Li2CuCo2O6 (space group C2/m)
functional: derived from a Pourbaix diagram (r2SCAN+U, with tabulated energies of ions and oxides)
largest driving force per Co atom to decompose in water at pH 0 from 1.23 to 1.8 V: 2.49 eV